tetragonal YNbO4 (yttrium orthoniobate) (space group I-4m2) | DFT-PBE | computed band gap E_g 1.94 eV; vs experiment: YNbO4 (C2/c): band gap = 4.4 eV (transmittance)
rhombohedral LaBiAl2O6 (space group R32), strained +1.12% in shear between [1-100] and [0001] | DFT-PBEsol | shortest bond length from Al to its first coordination sphere 1.894 angstrom | maximum first-shell bond length around aluminum 1.917 angstrom
Nb4VN5 (space group I4/mmm), +1% biaxial strain in the (100) plane | DFT-PBEsol | unit-cell parameter c 22.00 angstrom | density ρ 7.960 g/cm³ | mean NN distance 2.131 angstrom | shortest bond length from Nb to its first coordination sphere 2.167 angstrom | maximum first-shell bond length around niobium 2.307 angstrom | strain perpendicular to the (100) plane -0.958 %
SnSi5 (space group P-6m2) | DFT-PBEsol | ΔE_f 0.11 eV per atom
orthorhombic Ba3SrSi8 (space group Cmmm), under biaxial strain of -1.6% in the (001) plane | DFT-PBEsol | maximum first-shell bond length around strontium 3.381 angstrom | strain perpendicular to the (001) plane 2.303 %
Ge2SeTe, sheet, isotropic in-plane strain of +2% | DFT (LDA) | computed band gap E_g 0.79 eV
CaTiO3 (space group P4mm) | HSEsol | computed band gap E_g 3.72 eV; vs experiment: CaTiO3 (orthorhombic perovskite, Pnma): band gap = 3.46 eV
orthorhombic Pb3ZnTe4 (space group Cmmm) | DFT (r2SCAN) | computed band gap E_g 0.00 eV
PbHg2SnO5 (space group P3m1) | PBE+D3 | D(E) averaged from about 0.2 eV below to about 0.2 eV above E_F 0.173 states/eV per atom
In2AlSb3 (space group P-3m1) | DFT (r2SCAN) | incompressibility 58 GPa
hexagonal Cd3Al2Si3C2 (space group P-6m2), at a pressure of 3 GPa | DFT (r2SCAN) | D(E) averaged from about 0.2 eV below to about 0.2 eV above E_F 0.395 states/eV per atom
trigonal TaWMo (space group P3m1) | PW91 | ΔE_f -0.10 eV per atom
LaAgVO4 (space group P4/nmm) | DFT (r2SCAN) | highest spin magnetic moment among all atomic sites 0.920 μB
PbMnCl2I2, sheet, +1.2% biaxial strain in its plane | HSE03 | computed band gap E_g 3.47 eV
TiSiO4 (space group R-3m) | DFT-PBE | mean atomic volume 20.9 A^3/atom
monoclinic HfZr2TiO8 (space group Pm), +3.6% [100] uniaxial strain | DFT-PBEsol | harmonic mean of the directional hole effective masses 2.609 m₀ | energy relative to the unstrained structure 4.816 meV per atom | uniaxial normal stress (compression negative) 2.304 GPa